First-principles data

K2Te in Fm-3m; vdW-DF2; energy of formation: -1.2 eV per atom
LuRh2 Laves phase; optB88-vdW; energy of formation: -0.8 eV per atom
chalcopyrite CuAlS2 in I-42d; DFT-LDA; energy of formation: -0.9 eV per atom
K3Nb2AsSe11 in Cc; optB88-vdW; energy of formation: -0.8 eV per atom
molybdenum diiodide in Cmce; PBE+U (remark: it relaxed far from the starting structure); energy of formation: -0.1 eV per atom [expt.: formation enthalpy = -105 kJ/mol]
CsYTe3O8 in R-3; HSEsol; energy of formation: -1.8 eV per atom
zinc-blende CdTe in F-43m; revPBE; energy of formation: -0.5 eV per atom [expt.: formation enthalpy = -24.3 kcal/mol, or -0.5269 eV/atom (298 K)]
BiCdO2Cl in P21/m; HSEsol; energy of formation: -1.3 eV per atom
mixed-valence perovskite CsAuBr3; r2SCAN+rVV10; energy of formation: -1.0 eV per atom
Ba6BiB3S12 in P21/c; r2SCAN+rVV10; energy of formation: -1.7 eV per atom
Heusler Fe2VSn; DFT-LDA; energy of formation: 0.0 eV per atom
scheelite lithium lutetium fluoride; r²SCAN; energy of formation: -4.0 eV per atom
YAG garnet; BLYP; energy of formation: -3.5 eV per atom [expt.: formation enthalpy = -7177 kJ/mol (298 K, calorimetry)]
bismuth molybdenum oxide (Bi2Mo2O9) in P21/c; vdW-DF2; energy of formation: -2.0 eV per atom
La4Cu6MnS10 in P-1; rVV10; energy of formation: -1.2 eV per atom
K2Ce(PO4)2 in I41/amd; r2SCAN+rVV10; energy of formation: -2.8 eV per atom
Ba(IO3)2·H2O in C2/c; DFT-LDA; energy of formation: -1.3 eV per atom [expt.: formation enthalpy = -1337 kJ/mol for Ba(IO3)2(H2O) (monoclinic, 298 K)]
Ni2ZrSn intermetallic in Fm-3m; r2SCAN, corrected for spin-orbit coupling; energy of formation: -0.5 eV per atom
sodium hexafluoroaluminate in P21/c; vdW-DF2; energy of formation: -3.4 eV per atom [expt.: formation enthalpy = -3.4389 eV/atom (cryolite, 298 K)]
chalcopyrite CdSiAs2 in I-42d; GGA-PBEsol; energy of formation: -0.1 eV per atom [expt.: formation enthalpy = -74.5 kJ/mol, or -0.193 eV/atom]
D022 titanium trialuminide in I4/mmm; optB86b-vdW; energy of formation: -0.4 eV per atom [expt.: formation enthalpy = -34 kcal/mol]
Tl4PbTe3 in I4/mcm; HSEsol; energy of formation: -0.3 eV per atom
cesium silver fluoride (Cs2AgF4) in Cmce; HSE06+D3; energy of formation: -2.2 eV per atom
cesium nitrate in P31; PET-MAD (a learned potential that was trained on r2SCAN), at its own relaxed structure and not DFT's; energy of formation: -1.1 eV per atom [expt.: formation enthalpy = -506.1 kJ/mol (298.15 K, National Bureau of Standards evaluation of thermochemical measurements)]